Computed values

crystal; symmetry; functional; result; measured
tetragonal intermetallic Fe2Co3Ga; P4/mmm; PBEsol; "a-axis lattice constant 2.837 Å; unit-cell edge length c 8.429 Å; ρ_calc 8.768 g/cc; average nearest-neighbor distance 2.434 Å; shortest interatomic contact 2.419 Å"; -
orthorhombic GeS; Pnma; rev-vdW-DF2; "a-axis lattice constant 10.55 Å; unit cell dimension b 3.669 Å; unit-cell edge length c 4.304 Å; ρ_calc 4.174 g/cc; average nearest-neighbor distance 2.455 Å; average layer spacing d_avg 5.274 Å"; a = 10.47, b = 3.64, c = 4.3 Å (295 K, on the paper's own axes), density 4.24 g/cm³ (single crystal, 298 K)